Calculated properties

WC run on rhombohedral CsRbH₂ (112̄0) surface (R3̄m, #166), 8.8 Å thick (remark: doubtful: it includes the strain energy of another functional's geometry) finished: E_surf = 0.2 J/m²
r2SCAN run on D03 triiron aluminide (110) surface, 6.0 Å thick finished: DOS within ~0.2 eV of E_F = 0.648 states/eV per atom, spin polarization ratio near the Fermi energy = -40.09 %, largest local spin magnetic moment μ_spin = 2.759 Bohr magnetons
PBEsol run on MgAgAs-type ScAuSn (110) surface, 11.3 Å thick finished: vacuum work function = 4.2 eV
mBJ run on WTeO6 (R-3), Ta substituting for Te, under +1% of biaxial strain in the (0001) plane (on the ordered crystal's own axes), 1 in 4 finished: net μ_spin per cell = 1 Bohr magnetons, largest local spin magnetic moment μ_spin = 0.092 Bohr magnetons
PBEsol run on monoclinic Sn₅PbC₂Ge₄ (C2, #5) finished: mass per unit volume = 6.341 g cm⁻³, average nearest-neighbor distance = 2.456 Å, unit-cell parameter a = 5.764 Å, lattice parameter b = 17.57 Å, c-axis lattice parameter = 5.770 Å, conventional unit-cell parameter β = 91.35 °
PBEsol run on hexagonal MoNbN₂ (P6̄m2, #187), Vac(Nb) (q = 0), cell size N_atoms = 36 (remark: doubtful) finished: DOS within ~0.4 eV of E_F = 0.442 states/eV per atom
HSE06@PBE run on CuPt-ordered GaAlAs₂ (112̄0) surface (R3m, #160), 18.0 Å thick finished: ionization potential (IP) = 5.5 eV
SevenNet-l3i5+D3(BJ) (machine-learned potential) run on H16As3PF4 (Cm) finished: volume per atom = 21 Å^3/atom
LDA run on Ti3CN2 (P21/m), (100) surface, 5.2 Å film (remark: doubtful: it includes the strain energy of another functional's geometry) finished: E_surf = 3.5 J/m²
PBEsol run on BaMn₂P₂, thin (101)-oriented layer, ~7 Å thick, outermost P replaced by As finished: vacuum work function = 4.1 eV
PBE run on cubic perovskite strontium titanate, Vac(Sr) (q = 0), 35-atom supercell, elemental reference states (remark: doubtful: it includes the strain energy of another functional's geometry) finished: E_form = 8.3 eV
PBE run on hexagonal WSi2 (P6422) finished: formation enthalpy = -0.3 eV per atom [measured: WSi2 (C11 tetragonal, I4/mmm): formation enthalpy -22 kcal/mol]
vdW-DF-cx run on GeSb2SeTe3 (R3m) (remark: without LO-TO splitting) finished: highest Γ-point phonon frequency = 181 cm^-1
r2SCAN run on delafossite LaCuO₂ (112̄0) surface, 5.7 Å thick finished: E_surf = 0.9 J/m²
LDA run on nickel (Ni), (001) facet, 6.9 Å thick finished: vacuum work function = 5.1 eV [measured: work function 5.22 eV ((001) face)]
PW91 run on trigonal Sn₂SiGe₅ (P3m1, #156) finished: calculated VBM–CBM gap = 0.0 eV
PBEsol run on delta-AuSn (P63/mmc) finished: unit-cell parameter a = 4.326 Å, c-axis lattice parameter = 5.573 Å, mass per unit volume = 11.61 g cm⁻³, average nearest-neighbor distance = 2.823 Å, minimum nearest-neighbour distance = 2.787 Å [measured: a = 4.328, c = 5.523 Å (hexagonal), density 11.6 g/cm³ (NiAs type)]
PET-OMat-S (machine-learned potential) run on cubic cerium trialuminide (CeAl₃) (Pm3̄m, #221) finished: formation enthalpy = -0.4 eV per atom
PBE+D3 run on SiAl2 (P-3m1) finished: DOS within ~0.2 eV of E_F = 0.392 states/eV per atom, average v_F = 13.79 10⁵ m/s
PBE run on trigonal In₂GaTe₃ (P3̄m1, #164), Sn(Ga), substitution level 1/4 finished: ΔE_sub = 0.0 eV
PBEsol run on tetragonal PdNiGe (001) surface (P4/nmm, #129), 18.6 Å thick finished: E_surf = 1.3 J/m²
SevenNet-l3i5+D3(BJ) (machine-learned potential) run on monoclinic Sb₄AsPS₄ (Cm, #8), Se(S) (site 4 of 4), substitution level 1/12 finished: ΔE_sub = 0.2 eV
RPBE run on tetragonal silicon (Si) (I4₁/amd, #141), (001) biaxial strain, ε_∥ = -0.8% finished: calculated widest DOS gap near the Fermi level E_F = 0.598 eV, calculated occupied-unoccupied gap = 0.598 eV [measured: unstrained Si (diamond cubic, Fd-3m): band gap 1.12 eV (300 K, absorptance spectroscopy with Tauc analysis)]
revPBE+D3(BJ) run on monoclinic Mg₂SSe (Cm, #8), Vac(Mg) (q = 0) (site 6 of 6), 36-atom supercell, elemental reference states (remark: doubtful: it includes the strain energy of another functional's geometry) finished: E_form = 5.5 eV
PET-OMat-S (machine-learned potential) run on B2 HfCo (110) surface (Pm3̄m, #221), 11.2 Å thick finished: E_surf = 1.5 J/m²
revPBE+D3(BJ) run on In2SeS (P3m1), sheet, 1 layer (remark: doubtful) finished: E_vac − E_CBM = 4.3 eV
revPBE run on tetragonal TaNiAl₂ (100) surface (I4̄m2, #119), 3.8 Å thick (remark: doubtful) finished: DOS within ~0.2 eV of E_F = 0.467 states/eV per atom
PBEsol run on rock-salt lithium bromide (Fm3̄m, #225), Te(Br), substitution level 1/16 finished: calculated widest DOS gap near the Fermi level E_F = 3.745 eV, calculated occupied-unoccupied gap = 0.000 eV [measured: undoped LiBr (Fm-3m): optical gap 7.2 eV (lowest absorption peak)]
PBEsol run on tetragonal Cu₂NF (P4̄m2, #115), C(N), dopant: C, 25% finished: DOS within ~0.4 eV of E_F = 0.312 states/eV per atom
PBE run on rhombohedral Sn₃Ge₅ (R3, #146) finished: volume per atom = 25 Å^3/atom
PBE run on monoclinic Ba₂Pd₇Hg₃O₁₄ (C2/m, #12), Bᵢ (q = 0), cell size N_atoms = 26 finished: DOS within ~0.4 eV of E_F = 0.283 states/eV per atom
PET-MAD-S 1.6 (machine-learned potential) run on monoclinic Hf₄AgCu (C2/m, #12) finished: Voigt–Reuss–Hill shear modulus = 51.01 GPa, Young's modulus (Voigt–Reuss–Hill average) = 132.7 GPa